{"compound": "InTe", "space_group": "P63/mmc", "system": "sheet, 2 layers", "method": "PBE+D3", "calculated direct band gap [eV]": 0.980, "experimental value": "InTe (P63/mmc): band gap 2.1 eV (film, 1 layer, scanning tunnelling spectroscopy)"}
{"compound": "trigonal ordered Cd0.5Zn0.5Se0.5Te0.5 (11-20) surface", "space_group": "P3m1", "system": "film thickness 4.3 Å", "method": "HSE06@PBE", "calculated direct band gap [eV]": 3.216}
{"compound": "orthorhombic ordered Sn0.5Si0.5O2 (010) surface", "space_group": "Cmmm", "system": "film thickness 12.9 Å", "method": "DFT-PBE", "calculated direct band gap [eV]": 1.594}
{"compound": "α-quartz BeF2 (0001) surface", "system": "film thickness 7.0 Å", "method": "HSE06@PBE", "calculated direct band gap [eV]": 9.463}
{"compound": "rhombohedral Br1 K1 O3 (11-20) surface", "space_group": "R3m", "system": "film thickness 8.9 Å", "method": "WC", "calculated direct band gap [eV]": 4.189}
{"compound": "Mo2SSe3", "space_group": "Pmn21", "system": "sheet, 1 layer", "method": "HSE06@PBE", "calculated direct band gap [eV]": 2.125}
{"compound": "orthorhombic GeS", "system": "ultrathin sheet, 3 ML", "method": "DFT (LDA)", "calculated direct band gap [eV]": 1.312, "experimental value": "bulk GeS (Pnma): smallest direct gap 1.6 eV (single crystal, room-temperature absorption)"}
{"compound": "rhombohedral Pb4 Se4 Sn1 Te1", "space_group": "R3m", "method": "DFT-PBEsol", "remark": "doubtful: the gap is so narrow that the bands may be crossed or inverted", "calculated direct band gap [eV]": 0.109, "experimental value": "Pb4 Se4 Sn1 Te1 (alloy, Fm-3m): band gap 0.14 eV (300 K, handbook value)"}